Computed values

DFT (r2SCAN) predicts that substitutional W on the Zr site (site 2 of 2) in LaZr4Se8 [R-3m] (sublattice concentration 1/16) has a D(E) averaged from about 0.4 eV below to about 0.4 eV above EF of 0.382 states/eV per atom.
In experiments on AlGa2N3 (alloy, P63mc), the band gap is 4.09 eV (film, photoluminescence peak). DFT (PBEsol) gives AlGa2N3 [Cmc21] a calculated direct band gap of 2.664 eV.
SOGGA gives Sr4Bi2S [I4/mmm] an average volume per atom of 36.5 A^3/atom.
DFT (r2SCAN) predicts that a neutral Ge vacancy in ordered Si0.5Ge0.5 [P4122] (64-atom supercell) has a mean outward relaxation of the nearest neighbours around the defect of -0.275 angstrom and a greatest distance moved by any host atom of 0.409 angstrom.
HISS predicts that the (110) surface of Ra2PbTeO6 [Fm-3m] (9.2 Å film) has a calculated direct band gap of 2.278 eV.
HSE06+D3(BJ) predicts that a neutral S vacancy (site 7 of 10) in ZrTi2Sn2S10 [P3m1] (45-atom supercell, referenced to the pure elements) (remark: doubtful: it includes the strain energy of another functional's geometry) has a defect formation energy of 2.20 eV.
DFT (PBEsol) gives the (001) face of PtBiS [P213] (6.3 Å thick) an electron affinity χ of 4.35 eV.
MACE-MPA-0+D3(BJ) (machine-learned potential) gives substitutional Mg on the Na site (site 1 of 2) in weberite-type Na2Te2O7 (sublattice concentration 1/8) a substitutional energy of -2.19 eV.
PET-OMat-S (machine-learned potential) predicts that the (010) face of ordered Mg0.5Cd0.5S0.75Se0.25 [Cm] (6.2 Å thick) has a γ_surf of 0.41 J/m².
HISS gives Ti8Ta6Al [R-3] a D(E) averaged from about 0.4 eV below to about 0.4 eV above EF of 0.836 states/eV per atom.
DFT (PBEsol) predicts that neutral As on the Te site (site 2 of 2) in Sc6GeAs2Te3 [P-1] (36-atom supercell) has a D(E) averaged from about 0.4 eV below to about 0.4 eV above EF of 0.350 states/eV per atom.
hybrid DFT (HSE06) gives the (001) face of Sr3ZnIn [Cmcm] (5.6 Å thick) an electron work function of 2.74 eV.
BEEF-vdW gives ordered PtSe1.25S0.25Te0.5 [P1] a D(E) averaged from about 0.4 eV below to about 0.4 eV above EF of 0.293 states/eV per atom.
r²SCAN+rVV10 gives substitutional Fe on the Co site in Pb2CoWO6 [C2/m] (sublattice concentration 1/4) (remark: not the ground state) a net spin magnetic moment per cell of 13 Bohr magnetons and a largest single-site spin moment (m_max) of 3.707 Bohr magnetons.
r²SCAN+D3(BJ) predicts that a neutral Ti vacancy (site 2 of 3) in Ti5NbRu6 [Immm] (24-atom cell, from the pure elements) has a defect formation energy of 3.66 eV.
DD-RSH-CAM gives a neutral Sc vacancy in Na2LiScCl6 [R3] (40-atom cell) a calculated electronic gap between occupied and empty levels of 4.830 eV, a net spin magnetic moment per cell of 3 Bohr magnetons and a largest single-site spin moment (m_max) of 0.450 Bohr magnetons.